DFT results

r2SCAN+rVV10 predicts that K3TaS4 [Pnma] has a volume per atom of 28.7 Å3/atom. In experiments on it, the volume is 29.71 Å³/atom (293 K, diffraction).
DFT-r2SCAN predicts that cubic CaF2 has a volume per atom of 13.4 Å3/atom. Measurements on it find a volume of 13.59 Å³/atom (diffraction).
DFT-r2SCAN gives SrBi2O6 [P-31m] a volume per atom of 16.1 Å3/atom. Experiment gives SrBi2O6 (P-31m) a volume of 15.77 Å³/atom (diffraction).
DFT-r2SCAN predicts that HfZr2N3 [P-3m1] has a volume per atom of 11.9 Å3/atom.
DFT-r2SCAN gives Sr5Au2O8 [I4/mmm] a volume per atom of 15.0 Å3/atom. In the lab, Sr5Au2O8 (F222) shows a volume of 14.97 Å³/atom (diffraction).
r2SCAN+rVV10 predicts that LaNb(PO4)2(SO4) [Cc] has a volume per atom of 15.6 Å3/atom.
DFT-r2SCAN gives ZrNb5C5 [Cm] a volume per atom of 12.5 Å3/atom.
DFT-r2SCAN predicts that Ba2Ta15O32 [R-3] has a volume per atom of 12.8 Å3/atom. In the lab, Ba2Ta15O32 (R-3) shows a volume of 12.61 Å³/atom (diffraction).
DFT-r2SCAN predicts that La5Ta2O12 [C2/m] has a volume per atom of 15.6 Å3/atom.
HSE06+D3 predicts that CaBiS2F [P4/nmm] has a volume per atom of 20.6 Å3/atom.
DFT-r2SCAN predicts that Ti2CrPd [Fm-3m] has a volume per atom of 14.5 Å3/atom.
r2SCAN+rVV10 predicts that MgCd3Se4 [I-42m] has a volume per atom of 27.8 Å3/atom.
r2SCAN+rVV10 predicts that C4O2N10 [P21/c] has a volume per atom of 12.9 Å3/atom.
DFT-HSE06 gives Ba8W7MoN24 [P1] a volume per atom of 16.8 Å3/atom.
DFT-r2SCAN gives TiFeSi [Pnma] a volume per atom of 13.4 Å3/atom. In the lab, TiFeSi (Ima2) shows a volume of 13.23 Å³/atom (diffraction).
DFT-r2SCAN predicts that LiSrN [P42/mmc] has a volume per atom of 18.0 Å3/atom.